With rMS-RPBEl, we obtain for Rh3Cu3Ni2 in Amm2 an electronic DOS in a window of about ±0.4 eV centered on the Fermi energy of 1.197 states/eV per atom, an electron spin polarization in an energy window around EF of -20.91 % and a max. atomic spin moment ms of 0.651 μ_B.

With LDA, we obtain for a neutral missing In atom (6-fold site) in In4CuPd2 in No. 166 (28-atom cell, from the pure elements) (remark: doubtful: it includes the strain energy of another functional's geometry) a defect formation enthalpy ΔHf of 2.5 eV.

Calculations on the Al3MnSc3Si2 (10-10) surface in No. 189 (11.4 Å film) with PBEsol (remark: not the ground state) yield a work function of 3.4 eV.

Calculations on Al5Co2 in No. 194 with revTPSS (remark: doubtful: it includes the strain energy of another functional's geometry) yield a formation energy per atom of -0.4 eV atom⁻¹. In experiments on it, the formation enthalpy is -290 kJ/mol (experimental value quoted from de Boer et al.).